Calculated properties

Lu₂CdO₄ (Fd3̄m) by hybrid DFT (HSE06) → volume 14.7 Å3/atom
Fe₃Zn (Pm3̄m) by DFT (r2SCAN) → volume 12.1 Å3/atom
CrWO4 (Cmmm) by r²SCAN+U → volume 10.7 Å3/atom
KTiS₂ (P6₃/mmc) by DFT (r2SCAN) → volume 20.9 Å3/atom
CaAg2Ge2 (I4/mmm) by DFT (r2SCAN) → volume 20.4 Å3/atom; vs experiment: volume 20.49 Å³/atom (diffraction)
BiScS₂I₂ (P2₁/m) by r²SCAN+D4 → volume 33.1 Å3/atom
Al₃O₃(BO₃) (P1̄) by hybrid DFT (HSE06) → volume 8.9 Å3/atom
NaBiF6 (R-3) by DFT (r2SCAN) → volume 15.7 Å3/atom; vs experiment: volume 16.36 Å³/atom (diffraction)
K₂GeTeS₂ (C2/m) by r²SCAN+rVV10 → volume 30.6 Å3/atom
MgSe₂I (P2) by r²SCAN+rVV10 → volume 29.2 Å3/atom
Li2CuGeO4 (P4/nmm) by DFT (r2SCAN) → volume 11.6 Å3/atom
gamma′-Fe₃PdN by r²SCAN+rVV10 → volume 11.3 Å3/atom
MgMnNiGa (F4̄3m) by DFT (r2SCAN) → volume 14.0 Å3/atom
ordered LiMg₀.₇₅Hg₀.₂₅ (R3m) by DFT (r2SCAN) → volume 19.2 Å3/atom
Ti₂HgCBi₂ (P6₃/mmc) by DFT (r2SCAN) → volume 21.5 Å3/atom
BeCO₃ (Cc) by hybrid DFT (HSE06) → volume 9.1 Å3/atom
NiRu3Os2Ir2 (Cmmm) by DFT-PBE → volume 13.8 Å3/atom
ReBe₂₀B₂ (Fd3̄m) by DFT (r2SCAN) → volume 7.9 Å3/atom
LiCr₂F₆ (C2) by DFT (r2SCAN) → volume 11.0 Å3/atom
CaCu₂Te₂ (P3̄m1) by DFT (r2SCAN) → volume 23.8 Å3/atom
KNa₃Co₂O₆ (P1) by DFT (r2SCAN) → volume 15.1 Å3/atom
Zr₅FeAl₂ (I4/mcm) by DFT (r2SCAN) → volume 20.2 Å3/atom
Fe₂O₃ (Imma) by hybrid DFT (HSE06) → volume 10.9 Å3/atom; vs experiment: Fe2O3 (R-3c): volume 10.06 Å³/atom (diffraction)
LiMnRuBr₆ (P312) by r²SCAN+U+rVV10 → volume 25.5 Å3/atom
YCuTeSe (P3m1) by DFT (r2SCAN) → volume 25.8 Å3/atom
FeSc₄Al₃O₁₂ (P6̄m2) by r²SCAN+U → volume 10.6 Å3/atom
CaCu₄Au (F4̄3m) by DFT (r2SCAN) → volume 14.8 Å3/atom
TlMoBr₄ (C2) by rev-vdW-DF2 → volume 29.5 Å3/atom
AgSbF8 (C2/m) by DFT (r2SCAN) → volume 14.4 Å3/atom
Ta₂NiH (I4/mcm) by DFT (r2SCAN) → volume 12.2 Å3/atom
CsICl₂ (R3̄m) by HSEsol → volume 34.5 Å3/atom; vs experiment: volume 35.27 Å³/atom (diffraction)
Sr2NiWO6 (I4/m) by DFT-PBE → volume 12.5 Å3/atom; vs experiment: volume 12.22 Å³/atom (diffraction)